SF6 (C2/m): theory against experiment

Volume
- calculated, r²SCAN+rVV10: 11.74 Å³/atom
- measured: 12.64 Å³/atom (diffraction)